Calculated properties

Calculations on Cu2HgSnS4 (space group I-42m) (-3% (001) biaxial strain, out-of-plane dimension fixed) with PBEsol+D3(BJ) (remark: doubtful: the gap is so narrow that the bands may be crossed or inverted) yield a calculated Eg (direct) of 0.078 eV. Measurements on unstrained Cu2HgSnS4 (I-42m) find a band gap of 0.9 eV (powder, diffuse reflectance).
Calculations on Ga2Si2O7 (space group C2/m) (uniaxially strained by -1.2% along [001]) with TASK yield a reciprocal of the direction-averaged inverse hole effective mass of 1.751 m0.
With v2-sregTM, we obtain for Pb3Hg2S4Se (space group I-4m2) a reciprocal of the direction-averaged inverse hole effective mass of 0.861 m0.
Calculations on Ti4AlSnC2 (space group P-6m2) with LAK yield a calculated band-gap energy of 0.0 eV.
With PBEsol, we obtain for SrZnSn2 (space group Cmcm) a cell volume per atom of 27 Å^3/atom.
Calculations on SrIrNi (space group Imma) (uniaxially strained by -0.8% along [100]) with HSE12s+SOC yield a DOS within ~0.2 eV of EF of 0.455 states/eV per atom.
With PBEsol+DMFT, we obtain for RuAgPtNiAl4 (space group Pmmm) a maximum long-time d-shell magnetic moment in the paramagnetic phase of 0.062 Bohr magnetons, a largest instantaneous d-electron local moment of 1.346 Bohr magnetons and a quasiparticle mass enhancement 1/Z of 1.085.
With r²SCAN, we obtain for WCo2 (space group C2/m) a DOS within ~0.2 eV of EF of 1.011 states/eV per atom.
With PET-OMat-S (machine-learned potential), we obtain for FeCoSn (space group P3m1) a Hill-averaged shear modulus GH of 53.26 GPa, a polycrystalline Young's modulus (Hill) of 141.7 GPa, a second-order elastic constant C11 of 231.0 GPa, a second-order elastic constant C12 of 101.5 GPa, a second-order elastic constant C13 of 94.85 GPa and a second-order elastic constant C33 of 212.8 GPa.
Calculations on RhCu5 (space group R32) with PBEsol (remark: without LO-TO splitting) yield a top zone-centre optical mode of 266 1/cm.
With vdW-DF-cx, we obtain for Ba2CoAuN (space group P4/mmm) (+1% (001) biaxial strain, out-of-plane dimension fixed) a DOS within ~0.2 eV of EF of 0.489 states/eV per atom.
With SCAN, we obtain for CsNa2VO4 (space group I-42m) a calculated band-gap energy of 4.0 eV.